| Crystal | Space group | Functional | Remark | Formation enthalpy [eV/atom] | measured |
|---|---|---|---|---|---|
| willemite-II Si3N4 | I-43d | revPBE+D3(BJ) | doubtful: it includes the strain energy of another functional's geometry | -1.12 | Si3N4 (P63): formation enthalpy -828 kJ/mol (powder, 298.15 K, fluorine combustion calorimetry) |
| Ta6WGe7 | C2/m | MACE-MPA-0 (machine-learned potential) | - | 0.02 | - |
| Al1 In5 P6 | Cm | PBE | - | -0.30 | - |
| Si2 Sr1 | Pnma | PBEsol | - | -0.36 | Si2 Sr1 (I41/amd): formation enthalpy -120.9 kJ/mol (298 K, Knudsen effusion mass spectrometry and weight loss) |
| In1 Nb1 Te4 | Imma | PBEsol | - | -0.23 | - |
| TaTi3Si2Ge2 | Pmmm | PBEsol | - | -0.46 | - |
| Fe8 Hf3 Nb1 | P3m1 | PBE | - | -0.28 | - |
| Hg1 O1 | P3221 | PBE+D4 | - | -0.33 | formation enthalpy -89.54 kJ/mol (red hexagonal) |
| zinc-blende InSb | F-43m | PET-OMAD-S (machine-learned potential) | - | -0.08 | formation enthalpy -31.13 kJ/mol, or -0.1613 eV/atom (298 K) |
| Ga4 In5 La11 Mn4 | Cmmm | PBE | - | -0.30 | - |
| Mn2OS | P-4m2 | PBEsol | - | -1.01 | - |
| S3 W1 | P6/mmm | PBEsol | doubtful: it includes the strain energy of another functional's geometry | -0.09 | - |
| 2H-SiGe | - | optB86b-vdW | - | 0.05 | - |
| Ga1 Ge1 In1 Se4 | I-4m2 | PBE | - | -0.27 | - |
| Ni2 P1 | Pnma | vdW-DF-C09 | doubtful: it includes the strain energy of another functional's geometry | -0.50 | Ni2 P1 (P-62m): formation enthalpy -44 kcal/mol (298 K) |
| FeMnF4 | Cmmm | revPBE | - | -2.26 | - |